ordered Sr0.25Ca0.75Ga (space group P4/mmm) / DFT-r2SCAN / bulk modulus: 40 GPa
Ra2B2O5 (space group P-1) / DFT-r2SCAN / bulk modulus: 50 GPa
yttrium hexaboride (space group Pm-3m) / DFT-r2SCAN / bulk modulus: 180 GPa [experiment: bulk modulus 165.9 GPa (cubic CaB6-type, 300 K, synchrotron X-ray diffraction in diamond anvil cell)]
SrPd3Ag2 (space group P6/mmm) / DFT-r2SCAN / bulk modulus: 100 GPa
InVTe2O8 (space group P2_1/c) / r2SCAN+rVV10 / bulk modulus: 51 GPa
C14H16N2O8Zn (space group P-1) / r2SCAN+rVV10 / bulk modulus: 29 GPa
lithium metaplumbate (space group C2/c) / DFT-r2SCAN / bulk modulus: 92 GPa
SrIrSiN (space group P4/nmm) / DFT-r2SCAN / bulk modulus: 132 GPa
Mg2Ir3PtSn4 (space group P-4m2) / DFT-r2SCAN / bulk modulus: 121 GPa
ordered RuAs0.5P1.5 (space group Pm) / DFT-r2SCAN / bulk modulus: 189 GPa
NaBaScSi2O7 (space group P21/m) / DFT-r2SCAN / bulk modulus: 96 GPa
zirconium disilicide (space group Pnma) / DFT-r2SCAN / bulk modulus: 118 GPa
Y3CBi (space group Cmcm) / DFT-r2SCAN / bulk modulus: 74 GPa
V4Ru3Rh (space group P4/mmm) / DFT-r2SCAN / bulk modulus: 245 GPa
Eu5Bi3 (space group P6_3/mcm) / r2SCAN+rVV10 / bulk modulus: 35 GPa
Y7Ta3O18 (space group P-1) / DFT-r2SCAN / bulk modulus: 171 GPa
AgMnTaS4 (space group Imma) / DFT-r2SCAN / bulk modulus: 69 GPa
NiRuAs4 (space group P2/m) / DFT-r2SCAN / bulk modulus: 133 GPa
NiIr2S4 (space group Fd-3m) / DFT-r2SCAN / bulk modulus: 94 GPa
Sr3Au4Bi2 (space group C2/m) / r2SCAN+rVV10 / bulk modulus: 53 GPa
Ca8AgZn2 (space group C2/m) / DFT-r2SCAN / bulk modulus: 24 GPa
ZnPtF6 (space group R-3) / DFT-r2SCAN / bulk modulus: 42 GPa
orthorhombic TaNi3 / DFT-r2SCAN / bulk modulus: 244 GPa
VMn2Ni9 (space group P4/mmm) / DFT-r2SCAN / bulk modulus: 201 GPa